{"formula": "orthorhombic PdAgBrF2", "sg": "#63", "xc": "DFT (r2SCAN)", "Pd–F nearest-neighbor distance [angstrom]": 2.00, "Ag–F nearest-neighbor distance [angstrom]": 2.46, "Pd–Br nearest-neighbor distance [angstrom]": 2.66}
{"formula": "trigonal PaBe2Rb3O6", "sg": "#164", "xc": "DFT (r2SCAN)", "VB1–VB2 splitting [eV]": 0.36}
{"formula": "trigonal Ga2Au2ScLa", "sg": "#164", "xc": "DFT (r2SCAN)", "Au–Ga nearest-neighbor distance [angstrom]": 2.58, "Sc–Au nearest-neighbor distance [angstrom]": 2.97, "La–Ga nearest-neighbor distance [angstrom]": 3.37}
{"formula": "tetragonal AuAg4Li4", "sg": "#139", "xc": "DFT (r2SCAN)", "density of states at the Fermi level [per eV per atom]": 0.20}
{"formula": "triclinic LiAsSe2", "sg": "#1", "experiment": "LiAsSe2 (Cc): band gap 1.11 eV (powder)", "xc": "hybrid DFT (HSE06)", "theoretical minimum vertical gap between the valence and conduction bands [eV]": 1.39, "theoretical E_gap with SO coupling [eV]": 1.29}
{"formula": "orthorhombic Ga6Co6Zr", "sg": "#71", "xc": "DFT (r2SCAN)", "average partial charge on zirconium by Bader partitioning [e]": 1.58, "average partial charge on cobalt by Bader partitioning [e]": -0.22, "average partial charge on gallium by Bader partitioning [e]": -0.04}
{"formula": "triclinic CuLi4P6O18", "sg": "#1", "xc": "r²SCAN+U", "J_s [T]": 0.030}
{"formula": "tetragonal MgSc4", "sg": "#87", "xc": "DFT (r2SCAN)", "absolute value of the nuclear quadrupole coupling constant of magnesium [MHz]": 0.382, "max. NQR freq. (Mg) [MHz]": 0.115}